DFT (PBEsol) gives CrPb2 (P6422) (remark: doubtful) an average DOS within approximately ±0.2 eV of the Fermi level of 0.624 states/eV per atom. vdW-DF3-opt2 gives Cs₂CdGeCl₆ (Fm3̄m, #225) (remark: without LO-TO splitting) a highest optical phonon frequency at Γ of 270 cm-1. DFT-LDA predicts that Ca₂ICl₃ (Cm, #8) (remark: doubtful: it includes the strain energy of another functional's geometry) has an E_form of -2.4 eV per atom. DFT-LDA predicts that V (Im-3m) (started as R-3m) has a second-order elastic constant C44 of 9.37 GPa, an energy relative to bcc of 0.91 meV atom⁻¹, a Poisson's ratio (Hill) of 0.442, a polycrystalline longitudinal elastic wave velocity vl of 6.000 km/s, a polycrystalline shear wave velocity of 1.940 km/s and a Debye temperature derived from elastic moduli of 283.1 K. As measured, it has a C44 of 42.6 GPa (single crystal), a Poisson's ratio of 0.36 (bcc), a longitudinal speed of sound of 6 km/s (polycrystal, 293 K), a transverse speed of sound of 2.8 km/s (isotropic average of ultrasonic elastic constants of Katahara et al.) and a Debye temperature of 380 K (low-temperature value). r2SCAN meta-GGA gives Ga₂AlNAs₂ (I4̄m2, #119) (at a pressure of 5 GPa) a relative volume change of -4.601 %. SevenNet-l3i5 (machine-learned potential) gives Zr2S (P-3m1) an E_form of -1.1 eV per atom. GFN1-xTB (tight binding) gives open-framework Si (Si24) ((010) biaxial strain, ε∥ = +1%, ε⊥ = 0) (remark: without LO-TO splitting) a highest optical phonon frequency at Γ of 457 cm-1. Measurements on unstrained Si (Fd-3m) find a highest zone-centre phonon of 520 cm⁻¹ (Raman scattering). SevenNet-0 (machine-learned potential) predicts that MnRh₂Sn (I4/mmm, #139) has a compression modulus of 166 GPa.